DFT results

1. Au3 Cr1 Pt4 (I4/mmm): r²SCAN density of electronic states g(E) within roughly 0.2 eV on either side of the Fermi level 0.581 states/eV per atom, spin polarization near EF 26.04 %, largest single-site spin moment (m_max) 3.271 Bohr magnetons
2. Ag2 Ga2 La1 (I4/mmm): PET-MAD-S 1.6 (machine-learned potential) softest optical mode frequency at q = 0 (negative if unstable) 68.30 cm^-1
3. Au1 F4 Rb1 (P4/mmm), at 2.5 GPa: r²SCAN volume 18.4 Å³/atom [experiment: Au1 F4 Rb1 (I4/mcm) at ambient pressure: volume = 18.86 Å³/atom (diffraction)]
4. WMoSe3Te (P-3m1): r²SCAN+rVV10 formation enthalpy -0.52 eV per atom
5. Al1 As1 Ga2 P2 (C222₁): PET-MAD-S 1.6 (machine-learned potential) volume 21.1 Å³/atom
6. Cu2 Fe3 Ho1 (P6/mmm): r²SCAN net spin moment 1.91 μB per atom
7. La1 P1 Sb1 Y1 (R3m): r²SCAN formation enthalpy -1.62 eV per atom
8. Ir2 Si2 Zr1 (I4/mmm): MS1 calculated energy gap 0.00 eV
9. TaTe2 (P63/mmc): rev-vdW-DF2 volume 26.6 Å³/atom [experiment: TaTe2 (C2/m): volume = 26.32 Å³/atom (diffraction)]
10. Mo3 S5 Te1 (P3m1): r²SCAN+rVV10 density of electronic states g(E) within roughly 0.2 eV on either side of the Fermi level 0.346 states/eV per atom
11. Cl6 Rh1 Sr1 (R3̄m): r²SCAN net spin moment 0.12 μB per atom
12. O3 Sn2 Te2 Zn3 (P1): MGGAC calculated lowest direct bandgap 1.287 eV